hybrid DFT (HSE06) gives A15 Mo3Ga [Pm-3n] an E_f of -0.18 eV per atom. In experiments on it, the formation enthalpy is -66.4 kJ/mol (powder, high-temperature direct synthesis calorimetry). r²SCAN+D3(BJ) gives a two-dimensional (2D) nanosheet of ClErH (parallel-stacked bilayer, Cl on top of H) (remark: doubtful) a work function φ of 4.02 eV. hybrid DFT (HSE06) gives Cu4LaMg2Sm [P-6m2] ((1+1) SL) a density of states within about 0.4 eV of the Fermi energy of 0.580 states/eV per atom, a spin polarization P close to the Fermi level of 18.68 % and a maximum site-projected spin moment of 5.713 μB. DFT-PBEsol gives AgAuPt6 [P4/mmm] ((2+2) SL) an E_f of 0.03 eV per atom. BEEF-vdW gives Co2PtTi [P4/mmm] a density of states within about 0.4 eV of the Fermi energy of 0.911 states/eV per atom, a spin polarization P close to the Fermi level of -63.16 % and a maximum site-projected spin moment of 1.128 μB. v2-sregTM gives TiNiSi-type CoGeMn a magnetization M of 1.31 μ_B/atom. Measurements on it find a saturation moment per atom of 1.387 μB (polycrystal, 5 K, SQUID magnetometry). hybrid DFT (HSE06) predicts that C2Ge2PbSn [Pmm2] ((2+2) SL) (remark: doubtful: the cells may differ in a second way, such as a distortion that only some of them made, so their differences needn't come from the stated change) has an E_f of 0.91 eV per atom. PET-OMat-S (machine-learned potential) gives CoFe2Pt [P-6m2] a mean atomic volume of 12.8 Å3/atom.